We ran PBEsol on FrRuF6 in R-3m and found that its computed band gap is 1.25 eV. We ran r2SCAN on orthorhombic LuCoC2 in Amm2, orthorhombic (+0.75% shear strain between [001] and [010]) and found that its computed band gap is 0.00 eV. In the lab, unstrained LuCoC2 (Amm2) shows a band gap of 0 eV (a metal, no gap). When orthorhombic Sr6Mg3Zn2Cu in Cmmm, orthorhombic is calculated with HSE06, the computed band gap is 0.00 eV. We ran evGW0@PBEsol on rhombohedral SrCaZrPbO6 in R3, rhombohedral (+1.6% uniaxial strain along [1-100]) and found that its computed band gap is 3.77 eV. We ran ωB97X on monoclinic GaAl2As2Bi in Cm, monoclinic and found that its computed band gap is 4.93 eV. When monoclinic ordered Ba0.5Sr0.25Ca0.25S in P2/m, monoclinic is calculated with GW (G0W0@r2SCAN), the computed band gap is 3.78 eV. We ran PBEsol+DMFT on CdCuOS in P4/nmm (-0.75% biaxial strain in the (100) plane) and found that its computed band gap is 0.38 eV. We ran LDA on orthorhombic RuIr3 in Fmmm, orthorhombic and found that its computed band gap is 0.00 eV. We ran HSE06 on orthorhombic PdP2O6 in Pmna, orthorhombic (-1.5% uniaxial strain along [100]) and found that its computed band gap is 4.05 eV. We ran PBEsol on orthorhombic ordered Si0.5Ge0.5 in Pmma, orthorhombic (+1.5% biaxial strain in the (010) plane) (remark: doubtful: the gap is so narrow that the bands may be crossed or inverted) and found that its computed band gap is 0.05 eV. Measurements on Si0.5Ge0.5 (alloy, amorphous) find an optical gap of 1.43 eV (film, hydrogenated a-Si,Ge:H, about 50 at.% Ge, magnetron sputtered, Tauc plot). When tetragonal CaY2Ru in P4/mmm, tetragonal is calculated with PBEsol, the computed band gap is 0.00 eV. When tetragonal ordered Hg0.5Zn0.5GeBi2 in I-4, tetragonal is calculated with HSE06, the computed band gap is 0.00 eV.